{"compound": "TiSnSiO6", "space_group": "P1, no. 1", "method": "PBE", "remark": "doubtful", "hole conductivity effective mass (directional harmonic mean) [m_e]": 3.754}
{"compound": "GeSb2Se4", "space_group": "R3m", "method": "rev-vdW-DF2", "calculated VBM–CBM gap [eV]": 0.24}
{"compound": "Bi", "system": "(0001) film, about 8 Å thick, with In for the outermost Bi", "method": "PBEsol", "electronic DOS in a window of about ±0.2 eV centered on the Fermi energy [states/eV per atom]": 0.541}
{"compound": "CaMgCo4S8", "space_group": "F-43m, no. 216", "method": "PET-OMat-S (machine-learned potential)", "aggregate shear-wave velocity VS [km/s]": 2.849, "elastic Debye temperature θD [K]": 366.1}
{"compound": "zinc-blende GaSb", "space_group": "F-43m", "system": "(110) surface, 11.0 Å film", "method": "SCAN", "VBM depth below vacuum [eV]": 4.64, "experimental value": "ionisation energy 4.91 eV ((110) face)"}
{"compound": "HfGe2", "space_group": "Cmcm", "system": "neutral Hf vacancy, 30-atom cell", "method": "TPSS", "electronic DOS in a window of about ±0.4 eV centered on the Fermi energy [states/eV per atom]": 0.269}
{"compound": "LiLaGa6", "space_group": "P4/mmm, no. 123", "method": "PBE", "calculated VBM–CBM gap [eV]": 0.00}
{"compound": "Mg3ZnSi4N8", "space_group": "P1, no. 1", "method": "PET-OMat-S (machine-learned potential)", "K0 [GPa]": 171}
{"compound": "ScAlN2", "space_group": "P3m1, no. 156", "system": "(11-20) facet, d_slab = 6.7 Å", "method": "PBEsol", "calculated minimum direct energy gap [eV]": 2.279}
{"compound": "rutile TiO2", "space_group": "P42/mnm", "system": "(001) surface, 7.4 Å film", "method": "PBE", "surface energy σ [J m-2]": 1.57, "experimental value": "TiO2 (rutile, P42/mnm): mean surface energy 2.2 J/m² (anhydrous surface)"}
{"compound": "AlGa3As4", "space_group": "Cm, no. 8", "system": "(010) facet, d_slab = 4.0 Å", "method": "PBEsol", "EA [eV]": 3.63}
{"compound": "CaMgS2", "space_group": "R-3m, no. 166", "system": "(11-20) facet, d_slab = 5.7 Å", "method": "HSE06@PBE", "EA [eV]": 2.46}
{"compound": "AgCuAl3", "space_group": "P3m1", "system": "Pb substituting for Ag, 1 in 6", "method": "WC", "electronic DOS in a window of about ±0.4 eV centered on the Fermi energy [states/eV per atom]": 0.299}
{"compound": "η-MgZn2", "space_group": "P63/mmc", "system": "In substituting for Mg, 1 in 12", "method": "PET-MAD-S 1.6 (machine-learned potential)", "substitution energy [eV]": 0.72}
{"compound": "CuAu-ordered InGaP2", "space_group": "P-4m2, no. 115", "method": "AM05", "V/N [Å^3/atom]": 23.1}
{"compound": "GaAl", "space_group": "Aem2, no. 39", "system": "Pb_Ga, 1-in-16 replacement", "method": "PBE", "substitution energy [eV]": 0.62}
{"compound": "KScSn2O6", "space_group": "Pmm2", "method": "PBEsol", "calculated VBM–CBM gap [eV]": 1.38}
{"compound": "TaTiO4", "space_group": "Cmmm", "system": "(010) surface, 13.6 Å film", "method": "PBE", "work function [eV]": 4.32}
{"compound": "LiZn3", "space_group": "P6_3/mmc, no. 194", "method": "r2SCAN+D4", "remark": "doubtful: it includes the strain energy of another functional's geometry", "ΔEf [eV atom⁻¹]": -0.15}
{"compound": "V5B2Si", "space_group": "Fmmm, no. 69", "method": "r²SCAN", "electronic DOS in a window of about ±0.4 eV centered on the Fermi energy [states/eV per atom]": 0.429}
{"compound": "MoSTe", "space_group": "R3m, no. 160", "method": "PBE+D3(BJ)", "calculated VBM–CBM gap [eV]": 0.35}
{"compound": "Y2ScAlN4", "space_group": "R3m, no. 160", "system": "neutral V_Al, relative to the pure elements, supercell of 32 atoms", "method": "SevenNet-0 (machine-learned potential)", "formation energy [eV]": 6.30}
{"compound": "VWC", "space_group": "Pmn21", "system": "(100) surface, 7.4 Å film", "method": "PBE", "electronic DOS in a window of about ±0.2 eV centered on the Fermi energy [states/eV per atom]": 0.782}
{"compound": "SbVC2", "space_group": "R3m, no. 160", "system": "2D slab, 3L", "method": "SCAN", "remark": "doubtful: the gap is so narrow that the bands may be crossed or inverted", "calculated minimum direct energy gap [eV]": 0.919}